Q: What does r2SCAN+rVV10 give for Cu3AsS4 (Pmn21)?
A: The formation energy is -0.3 eV atom⁻¹.
When Cu3AsS4 (Pmn21) is measured, the formation enthalpy is -172.2 kJ/mol (powder, 298 K, EMF).